DFT results

formula	symmetry	system	method	remark	result	experiment
Cu5Pt3	P4/mmm, No. 123	-	PBEsol	-	density 14.59 g/cm³; mean distance to the nearest neighbour 2.587 Å; lattice constant a 5.372 Å; lattice constant c 3.561 Å; mean distance from the Cu site to its 12 nearest neighbours 2.627 Å	-
TaMnIrRh	I-4m2, No. 119	-	PBEsol	-	volume 14.2 Å³/atom	-
WCl3Br	C2/m, No. 12	0.5 GPa	rev-vdW-DF2	-	volume 23.6 Å³/atom	-
ordered In0.8Ga0.2N	I-4, No. 82	biaxially strained by +1.2% in the (001) plane	rev-vdW-DF2	-	calculated band gap 0.00 eV	In0.8Ga0.2N (alloy, P63mc): band gap 0.98 eV (film, 10 K, photoluminescence)
C4H10N4O2	P-1, No. 2	4 GPa	rev-vdW-DF2	doubtful	hole mass (harmonic mean over directions) 6.564 m_e	-
HfCuSn	Pnma, No. 62	-	MS-B86bl	-	density of states within about 0.4 eV of the Fermi level 0.394 states/eV per atom	-
K2CaMn2Te4	Cm, No. 8	-	PBEsol	-	volume 31.4 Å³/atom	-
RuRhCo	P3m1, No. 156	-	PET-OMat-S (machine-learned potential)	-	volume 13.1 Å³/atom	-
KIrTe2	P-3m1, No. 164	-	r2SCAN	-	elastic Debye temperature 223.4 K	-
Mn2Ga2S5	P-3m1, No. 164	ferromagnetic order	LDA	-	density of states within about 0.4 eV of the Fermi level 0.317 states/eV per atom; spin polarisation near the Fermi level 4.07 %; largest spin moment on one atom 3.959 μB	-
AgNaIn2Te4	I-4	-	PET-OMat-S+D3(BJ) (machine-learned potential)	-	bulk modulus 32 GPa	-
Rb2GeSe2O8	R-3m, No. 166	-	r2SCAN	-	elastic constant C13 27.67 GPa; elastic constant C33 89.04 GPa; elastic constant C44 20.66 GPa; Poisson's ratio (Hill average) 0.283; longitudinal speed of sound in a polycrystal 4.265 km/s; transverse speed of sound in a polycrystal 2.345 km/s	-
CaGaAsO	P6_3mc, No. 186	[0001]–[1-100] shear strain: +2.25%	HSE06	-	calculated band gap 2.43 eV	-
Hf2TiGeO8	Cmmm, No. 65	-	vdW-DF	-	energy of formation -3.01 eV/atom	-
Co5AlCu	I4mm, No. 107	biaxially strained by +1.6% in the (001) plane	r2SCAN	-	net moment 1.16 μB/atom	-
Sc2TiO	P6_3/mmc, No. 194	biaxially strained by +2% in the (0001) plane	WC	-	density of states within about 0.2 eV of the Fermi level 0.902 states/eV per atom	-